DFT results

compound; space group; system; functional; remark; result; expt.
Ca-Zn compound CaZn; #221; (101) surface, 10.2 Å film; r²SCAN; -; vacuum work function 3.10 eV; -
Ta-Nb compound Ta₆Nb₅; #12; -; HISS; -; N(E) within ~0.4 eV of EF 1.063 states/eV per atom; -
Ti2MoGe6; C222; (001) surface, 6.7 Å film; HSE12; -; vacuum work function 4.13 eV; -
Zr4RuAlC2; P-6m2; -; MS1; doubtful: it includes the strain energy of another functional's geometry; formation energy -0.60 eV/atom; -
magnesium chromium oxide MgCrO₃; #148; (101̄1) surface, 8.2 Å film; HSEsol; -; calculated energy gap 1.15 eV; -
NbV5W4; P4/mmm; (110) surface, 6.5 Å film; HSE06; doubtful; N(E) within ~0.2 eV of EF 0.819 states/eV per atom; -
HfZr₂Se₂Te₄; #8; nanosheet, 1 layer; GAM; -; N(E) within ~0.2 eV of EF 0.240 states/eV per atom; -
Mg-Pd compound Mg₄Pd₃; #148; V_Mg⁰ defect (next to 2 Mg and 6 Pd), 28-atom cell; r2SCAN+SOC; -; N(E) within ~0.4 eV of EF 0.376 states/eV per atom; -
barium silicide BaSi; #62; (010) surface, 4.1 Å film; SevenNet-0 (machine-learned potential); -; surface energy per unit area 0.32 J/m2; -
Ca-Ga-Al compound Ca₂Ga₃Al; #8; (010) surface, 6.7 Å film; PBEsol; doubtful; N(E) within ~0.2 eV of EF 0.581 states/eV per atom; -
lithium tin bromide LiSnBr₃; #36; nanosheet, 2 layers; r2SCAN+rVV10; -; directionally averaged hole effective mass (harmonic mean) 1.884 mₑ; -
chalcopyrite ZnGeN₂; -; V_N⁰ defect, 32-atom cell, from the pure elements; PBEsol+D3; doubtful: it includes the strain energy of another functional's geometry; formation energy 3.27 eV; -
KMnSbI6; P312; -; HSE06; -; calculated energy gap 3.13 eV; -
L12 TiAl₃; -; -; HSE06; -; N(E) within ~0.4 eV of EF 0.445 states/eV per atom; -
Ti-In-Ga compound Ti₂InGa; #123; (110) surface, 4.1 Å film; r²SCAN; -; vacuum work function 4.21 eV; -
La-Zn-Cd-Ga compound La₂ZnCd₂Ga₂; #8; -; r²SCAN; -; volume per atom 23.6 A^3/atom; -
Zr2CoNi; P21/m; (010) surface, 8.0 Å film; PBEsol; -; surface energy per unit area 2.13 J/m2; -
alpha-UH₂O₄; -; Oᵢ⁰ defect, 56-atom cell; r²SCAN; -; largest atomic shift in the host crystal 0.796 angstrom; -
MnPtSe₂S₂; #10; -; r2SCAN+rVV10+SOC; not the ground state; calculated energy gap 0.00 eV; -
magnesium nickel silicide Mg₂Ni₃Si; #166; -; r²SCAN; -; "cell length a 4.947 angstrom; unit-cell edge length c 10.98 angstrom"; a = 5.004, c = 11.089 Å
K₂FeO₆I; #225; V_Fe⁰ defect, 40-atom cell; r²SCAN; not the ground state; "avg. 1NN radial relaxation around the defect (+ outward, − inward) 0.078 angstrom; largest atomic shift in the host crystal 0.078 angstrom"; -
hafnium tantalum niobium carbide Hf₂Ta₃Nb₂C₇; #107; B_C defect (site 6 of 7), 7.14% B; r²SCAN; -; "cell length a 3.198 angstrom; unit-cell edge length c 31.67 angstrom; average distance from the impurity site to the 6 nearest atoms 2.267 angstrom; ΔV/V (per-atom volumes) 0.591 %"; -
Ti-Cu-Zn compound Ti₃CuZn₂; #123; (110) surface, 7.8 Å film; PET-OMat-S (machine-learned potential); -; surface energy per unit area 1.62 J/m2; -
palladium silver fluoride PdAg₂F₅; #2; V_F⁰ defect (site 3 of 3), 32-atom cell; LC-ωPBE; doubtful; calculated widest band gap in the vicinity of the Fermi level 7.579 eV; -